Simulation summary

compound  symmetry  system  functional  remark  result  measured
C3Si2  R3m  -3% biaxial strain in the (11-20) plane  GFN1-xTB (tight binding)  -  calculated smallest direct gap 0.686 eV  -
Cu8O2SeS  F-43m  -  rev-vdW-DF2  -  hole mass (harmonic mean over directions) 0.383 m_e  -
Hf3 Ir1  P63/mmc  at p = 5 GPa  optB88-vdW  -  density of states within about 0.2 eV of the Fermi level 1.085 states/eV per atom  -
CuInS2  R-3m  -  DFT (PBEsol)  -  formation energy -0.4 eV/atom  CuInS2 (I-42d): formation enthalpy -221.7 kJ/mol
Ba2LaTaO6  C2/m  -1% biaxial strain in the (001) plane  DFT (PBEsol)  -  energy relative to the unstrained cell 1.808 meV/atom; mean in-plane stress, positive in tension -1.738 GPa  -
ordered Sc0.5Al0.5N  P4/mmm  -  SevenNet-l3i5 (machine-learned potential)  -  volume 10 Å³/atom  -
Al2 As1 Ga2 N3  Cm  (010) in-plane biaxial strain of +1%  DFT-LDA  -  lattice constant a 12.42 Å; lattice constant b 3.290 Å; lattice constant c 5.790 Å; density 4.872 g/cm³; mean distance to the nearest neighbour 1.998 Å; shortest distance from Al to its first shell of neighbours 1.933 Å  -
rutile TaO2  P42/mnm  -  optB88-vdW+U  -  calculated band gap 0.0 eV  TaO2 (P42/mnm): band gap 0.3 eV (film, spectroscopic ellipsometry)
arsenic triselenide (As2Se3)  C2/m  -  MACE-MPA-0+D3(BJ) (machine-learned potential)  -  bulk modulus 23 GPa  As2Se3 (amorphous): bulk modulus 14.37 GPa (298 K, adiabatic)
CaNi2Ge2  I4/mmm  -  DFT-LDA  -  formation energy -0.6 eV/atom  -
europium digermanide (EuGe2)  P6/mmm  (0001) in-plane biaxial strain of +3%  DFT (PBEsol)  doubtful  density of states within about 0.2 eV of the Fermi level 0.773 states/eV per atom; spin polarisation near the Fermi level 50.49 %  -
Hf1 Se4 Sn1  R-3m  at p = 6 GPa  r2SCAN meta-GGA  -  density of states within about 0.2 eV of the Fermi level 0.496 states/eV per atom  -
W3MoO12  P4  -3.6% biaxial strain in the (100) plane  DFT (PBEsol)  doubtful  electron effective mass 0.24 m_e  -
W5Mo2N7  P-6m2  +1.5% shear strain between [0001] and [11-20]  DFT (PBEsol)  -  density of states within about 0.4 eV of the Fermi level 0.521 states/eV per atom; energy relative to the unstrained cell 0.864 meV/atom; shear stress 1.728 GPa  -
ordered SnGe0.5Si1.5N4  Pm  -  DFT (PBEsol)  -  volume 12 Å³/atom  -
Be3 Na2 S4  P-6m2  (0001) in-plane biaxial strain of +2.4%  rSCAN  doubtful  hole mass (harmonic mean over directions) 0.802 m_e  -
O9 Pb3 Ti1 Zr2  Pm  -  HSE06 hybrid DFT  -  calculated band gap 4.0 eV  -
Al2 La1 O6 Y1  P4/mmm  -  DFT-LDA  doubtful: it includes the strain energy of another functional's geometry  formation energy -3.6 eV/atom  -
ordered W0.5Mo0.5S2  P-6m2  (0001) in-plane biaxial strain of +1.5%  DFT-LDA  -  calculated band gap 0.7 eV  unstrained W0.5Mo0.5S2 (alloy, P63/mmc): band gap 1.4 eV (photoluminescence at ambient conditions)
HfGe2SiO8  C222  -  DFT (PBE)  -  density 5.980 g/cm³; mean distance to the nearest neighbour 1.876 Å; lattice constant a 5.304 Å; lattice constant b 9.416 Å; lattice constant c 5.336 Å; mean distance from the Si site to its 6 nearest neighbours 1.827 Å  -
Sn2BiTaO6  Pmm2  -  DFT (PBE)  -  calculated smallest direct gap 1.756 eV  -
germanium dioxide (GeO2)  P63/mmc  -  DFT (PBE)  -  formation energy -1.3 eV/atom  GeO2 (phase not stated): formation enthalpy -551 kJ/mol (298 K)
NiAs-type PtSb  P63/mmc  -  PET-OMAD-S (machine-learned potential)  -  volume 21 Å³/atom  volume 20.10 Å³/atom (diffraction)
4H-silver  -  (0001) in-plane biaxial strain of +1.2%  DFT (PBEsol)  -  density of states within about 0.2 eV of the Fermi level 0.275 states/eV per atom; mean Fermi velocity 13.40 10⁵ m/s; mean in-plane stress, positive in tension 2.227 GPa  -
FeOCl-type zirconium nitride iodide  -  -  vdW-DF2  doubtful  hole mass (harmonic mean over directions) 0.431 m_e  -
tin monoxide (SnO)  -  freestanding sheet  WC  -  calculated band gap 3.0 eV  -
wurtzite ZnO  P63mc  +1.5% biaxial strain in the (0001) plane  PET-MAD-S 1.6 (machine-learned potential)  without LO-TO splitting  highest zone-center phonon 531 cm-1  unstrained ZnO (P63mc): highest zone-centre phonon 551.7 cm⁻¹ (single crystal, 10 K, inelastic neutron scattering)
Ba3 O7 Os1 Zr1  I4mm  -  HSE06 hybrid DFT  -  largest spin moment on one atom 1.016 μB  -
Nb1 O6 Pb1 Sr2  P4mm  -  MACE-MPA-0 (machine-learned potential)  -  formation energy -2.4 eV/atom  -
F12 Ga1 Rb4 V1  P-3m1  -  r²SCAN+D3(BJ)  -  shear modulus (Hill average) 12.66 GPa; Young's modulus (Hill average) 31.82 GPa; elastic constant C11 53.00 GPa; elastic constant C12 19.46 GPa; elastic constant C13 11.05 GPa  -
Ga1 N3 Sc1 Y1  I4mm  at the lattice parameters of YScInN3  DFT (PBEsol)  -  lowest optical phonon at the zone centre (negative if imaginary) -223.3 cm⁻¹  -
Cu3 In1 O2  Pmma  -  DFT (PBE)  -  volume 16 Å³/atom  -